DFT results

formula & space group & case & functional & remark & result & experiment \\
\hline
Zn$_{2}$AsH & #123 & - & GGA-PBE & - & lowest optical phonon frequency at Γ (imaginary shown as negative) -28.29 cm^-1 & - \\
NbMo$_{3}$S$_{8}$ & #187 & - & PBE+D3(BJ) & - & volume 17.6 Å3/atom & - \\
Ti$_{3}$Ge$_{2}$Si & #194 & - & AM05 & doubtful: it includes the strain energy of another functional's geometry & formation enthalpy -0.48 eV per atom & - \\
Ga$_{2}$PAs & #156 & (0001)-plane biaxial strain: -3% & GLLB-SC & - & computed E$_{g}$ 1.46 eV & unstrained Ga2PAs (alloy, F-43m): band gap 2.0 eV (300 K) \\
Zn$_{2}$SnSiO$_{6}$ & #146 & +2.4% equibiaxial strain in (0001), other strain components zero & GGA-PBEsol & - & electron effective mass m* 0.23 m_0 & - \\
fcc zinc & - & - & SCAN & doubtful & mean magnitude of the group velocity on the Fermi surface 13.90 10⁵ m/s & - \\
Cs2KAlI6 & Fm-3m & - & r2SCAN meta-GGA & - & volume 45.5 Å3/atom & - \\
AgCoV3O8 & Cm & - & PBE+U & - & formation enthalpy -1.97 eV per atom & - \\
ZrTi3O8 & P-4m2 & -3.6% biaxial strain in the (110) plane & HSE06 hybrid DFT & - & computed E$_{g}$ 3.42 eV & - \\
Cd$_{5}$SeTe$_{4}$ & #160 & (0001)-plane biaxial strain: +0.8% & GGA-PBE & - & volume 35.6 Å3/atom & - \\
HfSe$_{2}$ (hafnium diselenide) & - & 2D sheet, uniaxial strain ε$_{yy}$ = +1.6%, y in-plane and ⊥ shortest lattice vector & DFT-LDA & - & CBM depth below vacuum 5.24 eV & - \\
NiO & Fm-3m & - & DFT-LDA & not the ground state; doubtful & volume 8.3 Å3/atom & volume 9.11 Å³/atom (diffraction) \\
Ruddlesden-Popper Sr2TiO4 & I4/mmm & -0.75% biaxial strain in the (100) plane & GGA-PBEsol & - & computed E$_{g}$ 2.01 eV & unstrained Sr2TiO4 (Ruddlesden-Popper n=1 layered perovskite, tetragonal, I4/mmm): band gap 3.33 eV (powder, UV-Vis diffuse reflectance) \\
ZnSnCl$_{6}$ & #148 & - & MACE-MPA-0 (machine-learned potential) & - & B$_{0}$ 19 GPa & - \\
Mn2P & P-62m & - & SevenNet-l3i5 (machine-learned potential) & - & formation enthalpy -0.57 eV per atom & - \\
InP (indium(III) phosphide) & - & - & MACE-MPA-0 (machine-learned potential) & - & B$_{0}$ 69 GPa & bulk modulus 71.1 GPa (zincblende, single crystal, 300 K, from measured elastic constants, ultrasonic wave velocities) \\
CdHF & #216 & - & r2SCAN meta-GGA & - & volume 12.3 Å3/atom & - \\
TaNbCo$_{6}$ & #123 & pressurized to 4 GPa & GGA-PBE & - & lattice constant a 3.618 angstrom; c lattice constant 7.236 angstrom; density 11.00 g/cm³; average nearest-neighbor distance 2.556 angstrom; minimum distance from Ta to its nearest neighbors 2.558 angstrom; longest center-to-vertex distance in the Ta coordination polyhedron 2.562 angstrom & - \\
Hf$_{3}$Nb$_{2}$N$_{5}$ & #166 & pressurized to 6 GPa & r2SCAN meta-GGA & - & volume 11.0 Å3/atom & - \\
MgCd$_{2}$SnO$_{4}$ & #38 & +2% [010] uniaxial strain, lateral dimensions fixed & PBE+D3(BJ) & - & electron effective mass m* 0.39 m_0 & - \\
delafossite silver aluminum oxide & #166 & - & GW (G0W0 from PBEsol) & - & computed E$_{g}$ 1.80 eV & band gap 3.2 eV (3-layer polytype, powder, diffuse reflectance) \\
B1 potassium fluoride & - & pressurized to 8 GPa & r2SCAN meta-GGA & - & computed E$_{g}$ 7.82 eV & KF (Fm-3m) at ambient pressure: band gap 10.8 eV \\
tetragonal tin monophosphide & - & - & PBE+D3(BJ) & - & volume 22.2 Å3/atom & - \\
pyrophanite (MnTiO3) & R-3 & - & PBE+U & - & max. atomic spin moment m$_{s}$ 4.588 μB & ordered moment 4.6 μB (for Mn, neutron diffraction) \\